Computed values

We ran r²SCAN on GdI<sub>4</sub> (gadolinium iodide) (C2/m, monoclinic) and found that its maximum magnetic moment on an individual atom is 7.01 μ_B, its net magnetization is 0.00 T and its min(E<sub>non</sub>-FM) − E<sub>FM</sub> is -1 meV per magnetic atom.
When LaMnFeSi<sub>2</sub> (lanthanum manganese iron silicide) (P4/nmm, tetragonal) is calculated with r²SCAN, the maximum magnetic moment on an individual atom is 3.63 μ_B, the net magnetization is 0.00 T, the absolute spin polarisation at the Fermi level is 0.00 % and the min(E<sub>non</sub>-FM) − E<sub>FM</sub> is -85 meV per magnetic atom.
When Ni3In (P63/mmc) is calculated with r²SCAN (remark: the magnetic order is undecided), the maximum magnetic moment on an individual atom is 0.43 μ_B, the net magnetization is 0.00 T, the absolute spin polarisation at the Fermi level is 0.00 % and the min(E<sub>non</sub>-FM) − E<sub>FM</sub> is -5 meV per magnetic atom.
We ran r²SCAN on the Sc-Sn compound Sc<sub>5</sub>Sn<sub>3</sub> (P6<sub>3</sub>/mcm, hexagonal) (remark: the magnetic order is undecided) and found that its maximum magnetic moment on an individual atom is 0.04 μ_B, its net magnetization is 0.02 T, its absolute spin polarisation at the Fermi level is 1 % and its min(E<sub>non</sub>-FM) − E<sub>FM</sub> is 0.0 meV per magnetic atom.
We ran r²SCAN on BaMnAsF (P4/nmm) and found that its maximum magnetic moment on an individual atom is 4.02 μ_B, its net magnetization is 0.00 T and its min(E<sub>non</sub>-FM) − E<sub>FM</sub> is -422 meV per magnetic atom. Experiment gives it an ordered moment of 3.65 μB (tetragonal ZrCuSiAs-type, for Mn, 4 K, neutron powder diffraction).
We ran r2SCAN+U on NiTaO<sub>3</sub> (nickel tantalum oxide) (P-1, triclinic) and found that its maximum magnetic moment on an individual atom is 1.65 μ_B, its net magnetization is 0.00 T and its min(E<sub>non</sub>-FM) − E<sub>FM</sub> is -15 meV per magnetic atom.
When Ti11O14 (C2/m) is calculated with r²SCAN (remark: the magnetic order is undecided), the maximum magnetic moment on an individual atom is 0.54 μ_B, the net magnetization is 0.00 T and the absolute spin polarisation at the Fermi level is 0.00 %.
When Ho2Hg (I4/mmm) is calculated with rev-vdW-DF2 (remark: 4f moments left out), the maximum magnetic moment on an individual atom is 0.20 μ_B, the net magnetization is 0.13 T, the absolute spin polarisation at the Fermi level is 21 % and the min(E<sub>non</sub>-FM) − E<sub>FM</sub> is 8 meV per magnetic atom.
When NiIrO4 (Cmmm) is calculated with r²SCAN, the maximum magnetic moment on an individual atom is 1.47 μ_B, the net magnetization is 0.00 T, the absolute spin polarisation at the Fermi level is 0.00 % and the min(E<sub>non</sub>-FM) − E<sub>FM</sub> is -16 meV per magnetic atom.
We ran r²SCAN on ScIr<sub>3</sub>B<sub>2</sub> (scandium iridium boride) (P6/mmm, hexagonal) (remark: the magnetic order is undecided) and found that its maximum magnetic moment on an individual atom is 0.24 μ_B, its net magnetization is 0.05 T, its absolute spin polarisation at the Fermi level is 26 % and its min(E<sub>non</sub>-FM) − E<sub>FM</sub> is -1 meV per magnetic atom.
When CaVO<sub>2</sub> (calcium vanadium oxide) (C2/m, monoclinic) is calculated with r2SCAN+U (remark: the magnetic order is undecided), the maximum magnetic moment on an individual atom is 2.22 μ_B, the net magnetization is 0.00 T and the min(E<sub>non</sub>-FM) − E<sub>FM</sub> is -119 meV per magnetic atom.
We ran r²SCAN on B2 VFe and found that its maximum magnetic moment on an individual atom is 2.46 μ_B, its net magnetization is 0.37 T and its absolute spin polarisation at the Fermi level is 33 %. In experiments on it, the ordered moment is 0.9 μB (for Fe, ordered alloy, sublattice average, slight atomic disorder, neutron diffraction) and the net moment is 0.41 μB/atom (roughly).